Computed values

crystal & symmetry & case & method & result & observed \\
\hline
Hf2CN(10-14) surface & R-3m & - & DFT-r2SCAN & energy of hydrogen adsorption with the regularized-restored SCAN (r²SCAN) functional 0.126 eV & - \\
CaMgAl & Imma & - & r2SCAN+rVV10 & modulus of rigidity 33 GPa; Young's modulus 80 GPa & - \\
Fe3CoGa & Cm & (010) surface & DFT-r2SCAN & WF 4.74 eV & - \\
PmAg3Te3 & R-3 & - & r2SCAN+rVV10 & bulk modulus K 43 GPa & - \\
Ca3Ni4Mn(SO4)8 & C2/m & (100) surface & r2SCAN+U & surface energy σ 0.56 J/m2 & - \\
Sn2Rh3Ac & P6/mmm & - & DFT-r2SCAN & theoretical density 10.36 g cm⁻³; ΔE vs. competing phases -36 meV/atom; cohesive energy per atom 5.10 eV per atom; density of states at the Fermi level 0.34 per eV per atom & - \\
WRb2O4 & C2/m & - & DFT-r2SCAN & mean atomic volume 20.4 Å^3/atom & volume = 20.38 Å³/atom (diffraction) \\
ZnMgSi2As4 & I-4 & In at the Si position (In_Si) & r2SCAN, against HSE06's band edges & acceptor energy level E_A measured from the top of the valence band 0.03 eV; deepest defect transition level, from the nearer of the VBM and CBM 0.03 eV & - \\